We ran HSE06+D3 on TlBiS2 in R-3m and found that its volume is 26 Å³ per atom. Experiment gives TlBiS2 (R-3m) a volume of 26.59 Å³/atom (295 K, diffraction).
When MgCO3 in P213 is calculated with DFT-r2SCAN, the volume is 10 Å³ per atom. In experiments on MgCO3 (R-3c), the volume is 9.32 Å³/atom (diffraction).
When KAgBi2O4 in C2/m is calculated with DFT-r2SCAN, the volume is 20 Å³ per atom.
When BaLaSb3 in Fmmm is calculated with DFT-PBE, the volume is 35 Å³ per atom.
We ran r²SCAN+U on Mn3Al8O18 in R-3 and found that its volume is 9 Å³ per atom.
When Zn4B6O13 in I-43m is calculated with DFT-r2SCAN, the volume is 9 Å³ per atom. Experiment gives it a volume of 9.07 Å³/atom (120 K, diffraction).
We ran r²SCAN+rVV10 on Tl2Pt3SeS3 in Pm and found that its volume is 21 Å³ per atom.
When BaMo2O4 in Cmcm is calculated with r²SCAN+U, the volume is 14 Å³ per atom.
We ran r²SCAN+D4 on (POCl3)(P4O9) in R3m and found that its volume is 18 Å³ per atom.
When NH4MoCl4 in C2 is calculated with r²SCAN+rVV10, the volume is 16 Å³ per atom.
We ran r²SCANh on NiGaF6 in P-1 and found that its volume is 11 Å³ per atom.
We ran DFT-PBE on ThTi2Si2C in P4/mmm and found that its volume is 17 Å³ per atom.
When HfMnCo2B in P4/mbm is calculated with DFT-r2SCAN, the volume is 11 Å³ per atom.
When τ-boride Ta2Co21B6 is calculated with DFT-r2SCAN, the volume is 10 Å³ per atom.
We ran DFT-r2SCAN on Be3Al2Si5C8 in R3m and found that its volume is 10 Å³ per atom.
We ran r²SCAN+rVV10 on AlSeBr7 in R3m and found that its volume is 35 Å³ per atom. In the lab, AlSeBr7 (Pc) shows a volume of 34.65 Å³/atom (diffraction).
We ran vdW-DF-cx on TlSnIrBr6 in R3 and found that its volume is 29 Å³ per atom.
We ran r²SCAN+U on Ca2Fe2O5 in Pmmm and found that its volume is 12 Å³ per atom. When Ca2Fe2O5 (Pnma) is measured, the volume is 12.40 Å³/atom (diffraction).
When Rb2Cu2ZrS4 in C2/m is calculated with DFT-r2SCAN, the volume is 22 Å³ per atom.
When Cd3(AsO4)2 in C2/m is calculated with DFT-r2SCAN, the volume is 14 Å³ per atom. Experiment gives Cd3(AsO4)2 (P21/c) a volume of 13.91 Å³/atom (diffraction).
When Li4OsO6 in C2/m is calculated with DFT-PBE, the volume is 10 Å³ per atom.
We ran DFT-r2SCAN on TiMn2Pt3Sb3 in Cc and found that its volume is 20 Å³ per atom.
We ran DFT-r2SCAN on LiHgReO4 in F-43m and found that its volume is 22 Å³ per atom.
When Ba5Si3 in I4/mcm is calculated with DFT-PBE, the volume is 37 Å³ per atom. In the lab, Ba5Si3 (P4/ncc) shows a volume of 36.84 Å³/atom (298 K, diffraction).